Calculated properties

SrHfNiAs2 (I-4m2, #119); PBEsol (remark: without LO-TO splitting); maximum zone-center phonon frequency (no LO-TO splitting): 247 cm⁻¹
Ni3Zn (Pm-3m, #221), using the Ni3Al cell parameters; PBEsol (remark: without LO-TO splitting); maximum zone-center phonon frequency (no LO-TO splitting): 286 cm⁻¹
Mg3GaN (Pm-3m, #221); WC (remark: without LO-TO splitting); maximum zone-center phonon frequency (no LO-TO splitting): 492 cm⁻¹
H4SnP2F2 (C2/m); r2SCAN+D3(BJ) (remark: without LO-TO splitting); maximum zone-center phonon frequency (no LO-TO splitting): 2489 cm⁻¹
Mn2CoGe (F-43m, #216), (001)-plane biaxial strain: -3%; HISS (remark: doubtful: the run may have ended in a false, metastable or unconverged electronic or spin state; without LO-TO splitting); maximum zone-center phonon frequency (no LO-TO splitting): 270 cm⁻¹
Ga4PAsSb2 (Amm2, #38); PBEsol (remark: without LO-TO splitting); maximum zone-center phonon frequency (no LO-TO splitting): 315 cm⁻¹
delta-AuSn (P63/mmc); rev-vdW-DF2 (remark: without LO-TO splitting); maximum zone-center phonon frequency (no LO-TO splitting): 153 cm⁻¹
Y3InO (Pm-3m, #221); PBEsol (remark: without LO-TO splitting); maximum zone-center phonon frequency (no LO-TO splitting): 406 cm⁻¹
Tl4SSe (C2/m); r2SCAN+rVV10 (remark: without LO-TO splitting); maximum zone-center phonon frequency (no LO-TO splitting): 177 cm⁻¹
NaCd2AlS4 (I-42m), on the lattice of NaMg2AlS4; PBEsol (remark: without LO-TO splitting); maximum zone-center phonon frequency (no LO-TO splitting): 466 cm⁻¹
Nb2Al (I4/mmm, #139), using the Nb2In cell parameters; HSE06 (remark: without LO-TO splitting); maximum zone-center phonon frequency (no LO-TO splitting): 237 cm⁻¹
Li2Bi2O2SSe (P4mm, #99); rVV10 (remark: without LO-TO splitting); maximum zone-center phonon frequency (no LO-TO splitting): 459 cm⁻¹
BaCaAuAg (F-43m, #216); PBEsol (remark: without LO-TO splitting); maximum zone-center phonon frequency (no LO-TO splitting): 142 cm⁻¹
CaBiBO4 (C2/m, #12); SevenNet-l3i5 (machine-learned potential) (remark: without LO-TO splitting); maximum zone-center phonon frequency (no LO-TO splitting): 1288 cm⁻¹
In2PBi (R3m, #160), using the In2PSb cell parameters; N12 (remark: doubtful: differences from other cells or methods may come from unequal k-meshes, smearings or other settings; without LO-TO splitting); maximum zone-center phonon frequency (no LO-TO splitting): 328 cm⁻¹
CaGeIn4Se8 (R3m, #160), using the CaGeIn4S8 cell parameters; PBEsol (remark: doubtful: a control may not isolate what it is meant to, or may not be quite as described; without LO-TO splitting); maximum zone-center phonon frequency (no LO-TO splitting): 255 cm⁻¹
K2MgGeO4 (I-4, #82); r2SCAN (remark: without LO-TO splitting); maximum zone-center phonon frequency (no LO-TO splitting): 792 cm⁻¹
Ca4Pt2FeNiN2 (I4/mmm, #139), (001)-plane biaxial strain: +0.8%; PBEsol (remark: without LO-TO splitting); maximum zone-center phonon frequency (no LO-TO splitting): 882 cm⁻¹
ReAlPb (I4mm, #107); r2SCAN (remark: without LO-TO splitting); maximum zone-center phonon frequency (no LO-TO splitting): 323 cm⁻¹
TiNbRu3Al (Amm2, #38); HSE06 (remark: without LO-TO splitting); maximum zone-center phonon frequency (no LO-TO splitting): 335 cm⁻¹
Ag2Sc2S3Se (C2, #5), (001)-plane biaxial strain: +2%; PBEsol (remark: without LO-TO splitting); maximum zone-center phonon frequency (no LO-TO splitting): 347 cm⁻¹
Fr2CdH4 (I4/mmm, #139), using the Fr2MgH4 cell parameters; PBEsol (remark: without LO-TO splitting); maximum zone-center phonon frequency (no LO-TO splitting): 1063 cm⁻¹
TiAl3-type Pd3In; r2SCAN (remark: without LO-TO splitting); maximum zone-center phonon frequency (no LO-TO splitting): 199 cm⁻¹
V2MoRu (Fm-3m, #225); PET-OMAD-S (machine-learned potential) (remark: without LO-TO splitting); maximum zone-center phonon frequency (no LO-TO splitting): 257 cm⁻¹
Ba3SrC8 (C2), +5.4% shear strain between [100] and [010]; PET-OMAD-S+D3(BJ) (machine-learned potential) (remark: without LO-TO splitting); maximum zone-center phonon frequency (no LO-TO splitting): 1873 cm⁻¹
Zn3Ag (Cmmm, #65); PBEsol (remark: without LO-TO splitting); maximum zone-center phonon frequency (no LO-TO splitting): 202 cm⁻¹
Sr6AlFeO2 (Fm-3m, #225), uniaxial strain ε = -1.5% along [111]; MACE-MPA-0 (machine-learned potential) (remark: without LO-TO splitting); maximum zone-center phonon frequency (no LO-TO splitting): 257 cm⁻¹
rhombohedral molybdenum disulfide; LDA (remark: without LO-TO splitting); maximum zone-center phonon frequency (no LO-TO splitting): 470 cm⁻¹ [measured: MoS2 (P63/mmc): highest zone-centre phonon = 470 cm⁻¹ (300 K, infrared reflectivity)]
HfMnAu4 (C2/m), +3% shear strain between [010] and [100]; r2SCAN (remark: without LO-TO splitting); maximum zone-center phonon frequency (no LO-TO splitting): 187 cm⁻¹
MnCo2Zn4 (R-3m, #166); MACE-MPA-0 (machine-learned potential) (remark: doubtful: the cells may differ in a second way, such as a distortion that only some of them made, so their differences needn't come from the stated change; without LO-TO splitting); maximum zone-center phonon frequency (no LO-TO splitting): 236 cm⁻¹
GeSi3C3Sn (Pmm2); r2SCAN+rVV10 (remark: without LO-TO splitting); maximum zone-center phonon frequency (no LO-TO splitting): 867 cm⁻¹
CaLa2GeO (P4/mmm); SevenNet-l3i5 (machine-learned potential) (remark: without LO-TO splitting); maximum zone-center phonon frequency (no LO-TO splitting): 329 cm⁻¹